{"compound": "GeTi7", "space_group": "Pm-3", "method": "OFR2", "density of states within about 0.2 eV of the Fermi level [states/eV per atom]": 1.553}
{"compound": "AuGa2Ti", "space_group": "P4/mmm", "method": "HISS", "volume [Å³ per atom]": 15.7}
{"compound": "Au2Ga2P2SbAs", "space_group": "P2", "method": "r2SCAN", "lowest optical phonon at the zone centre (negative if imaginary) [cm⁻¹]": 44.77}
{"compound": "MgS2Se3Zn4", "space_group": "R3m", "method": "r²SCAN+rVV10", "formation energy [eV per atom]": -1.03}
{"compound": "Au2CrIr", "space_group": "P4/mmm", "method": "HSE06", "density of states within about 0.4 eV of the Fermi level [states/eV per atom]": 0.536, "spin polarisation near the Fermi level [%]": 43.71, "largest spin moment on one atom [μB]": 3.753}
{"compound": "AgGeP", "space_group": "R3m", "method": "HSE06", "electron effective mass [electron masses]": 0.19}
{"compound": "Hf2TiS6", "space_group": "P-3m1", "system": "+1% biaxial strain in the (0001) plane", "method": "r²SCAN+D3(BJ)", "energy relative to the unstrained cell [meV/atom]": 2.313, "mean in-plane stress, positive in tension [GPa]": 1.710}
{"compound": "Gd2O7Si2", "space_group": "C2/m", "method": "DD-RSH-CAM", "largest spin moment on one atom [μB]": 6.981}
{"compound": "α-MgCl2", "space_group": "R-3m", "method": "PET-MAD-S 1.6+D3(BJ) (machine-learned potential)", "remark": "without LO-TO splitting", "highest zone-center phonon [cm⁻¹]": 353}
{"compound": "Ga2MgN4Si", "space_group": "I-42m", "system": "pressure: 9 GPa", "method": "r²SCAN+D3(BJ)", "lowest optical phonon at the zone centre (negative if imaginary) [cm⁻¹]": 219.2, "mean electronic relative permittivity": 4.661, "long-wavelength refractive index (mean over directions)": 2.159, "birefringence (extraordinary less ordinary index)": 0.017}
{"compound": "RbKS", "space_group": "F-43m", "method": "HLE17", "remark": "doubtful", "hole mass (harmonic mean over directions) [m_e]": 3.924}
{"compound": "GeLa2Ni3", "space_group": "P-6m2", "method": "r²SCAN-L", "volume [Å³ per atom]": 20.2}
{"compound": "MgAg2SnTe4", "space_group": "I-4", "method": "HSE06", "calculated smallest direct gap [eV]": 1.068}
{"compound": "ordered Mg0.25Cd0.75Se", "space_group": "Cm", "method": "revM11", "calculated band gap [eV]": 6.33}
{"compound": "I6PRb", "space_group": "C2/m", "method": "HSE06", "calculated band gap [eV]": 0.00}
{"compound": "AlAs6Ga2In3", "space_group": "P-4m2", "method": "PET-OMat-S (machine-learned potential)", "volume [Å³ per atom]": 26.6}
{"compound": "Rb2SrCd2S4", "space_group": "C2/m", "method": "TM", "electron effective mass [electron masses]": 0.28}
{"compound": "AlB4N5", "space_group": "I-4m2", "method": "PET-OMAD-S (machine-learned potential)", "remark": "without LO-TO splitting", "highest zone-center phonon [cm⁻¹]": 1192}
{"compound": "Si2Sn", "space_group": "I41/amd", "system": "(001) plane strained biaxially by -0.75%", "method": "PBEsol", "remark": "without LO-TO splitting", "highest zone-center phonon [cm⁻¹]": 441}
{"compound": "AlFe3V2", "space_group": "P4/mmm", "method": "PBEsol", "magnetic moment [μB per atom]": 0.12}
{"compound": "ScAuZnAl", "space_group": "F-43m", "method": "PET-OMAD-S (machine-learned potential)", "shear modulus (Hill average) [GPa]": 28.30, "Young's modulus (Hill average) [GPa]": 77.84, "elastic constant C11 [GPa]": 119.6, "elastic constant C12 [GPa]": 96.04, "elastic constant C44 [GPa]": 50.22, "Poisson's ratio (Hill average)": 0.375}
{"compound": "I3InLi2", "space_group": "P-4m2", "system": "pressure: 4 GPa", "method": "LDA", "remark": "without LO-TO splitting", "highest zone-center phonon [cm⁻¹]": 452}
{"compound": "CrMoV2", "space_group": "Fm-3m", "system": "+1.5% uniaxial deformation along [110]", "method": "r2SCAN", "volume [Å³ per atom]": 13.3}
{"compound": "CNVZr", "space_group": "P4/nmm", "method": "MACE-MPA-0 (machine-learned potential)", "remark": "without LO-TO splitting", "highest zone-center phonon [cm⁻¹]": 643}
{"compound": "GaO", "space_group": "Immm", "method": "HSE06", "remark": "doubtful: it includes the strain energy of another functional's geometry", "formation energy [eV per atom]": -1.62}
{"compound": "SSe2Sn2Te", "space_group": "P3m1", "method": "rev-vdW-DF2", "density of states within about 0.2 eV of the Fermi level [states/eV per atom]": 0.230, "shear modulus (Hill average) [GPa]": 15.23, "Young's modulus (Hill average) [GPa]": 39.85, "elastic constant C11 [GPa]": 76.31, "elastic constant C12 [GPa]": 36.30, "elastic constant C13 [GPa]": 21.89}
{"compound": "K3Na2P2Rb", "space_group": "P3m1", "method": "HSE06", "volume [Å³ per atom]": 31.5}
{"compound": "Ag5Sr", "space_group": "F-43m", "system": "pressure: 0.5 GPa", "experiment": "Ag5Sr (P6/mmm) at ambient pressure: volume 21.29 Å³/atom (diffraction)", "method": "r²SCAN+D3(BJ)+SOC", "volume [Å³ per atom]": 20.2}
{"compound": "AsLa2NbO8", "space_group": "I-4m2", "system": "+2% biaxial strain in (100), no Poisson relaxation", "method": "AM05", "calculated smallest direct gap [eV]": 4.229}
{"compound": "Ru2TaTi", "space_group": "Fm-3m", "method": "r2SCAN", "volume [Å³ per atom]": 15.1}
{"compound": "InN2ZnZr4", "space_group": "P-6m2", "method": "SevenNet-0 (machine-learned potential)", "elastic constant C44 [GPa]": 47.62, "Poisson's ratio (Hill average)": 0.352, "longitudinal speed of sound in a polycrystal [km/s]": 5.155, "transverse speed of sound in a polycrystal [km/s]": 2.461, "elastic Debye temperature [K]": 320.0}
{"compound": "Y2In2Se5S", "space_group": "Cm", "system": "-3% uniaxial strain along [001]", "method": "HSE06+D3(BJ)", "calculated band gap [eV]": 1.34}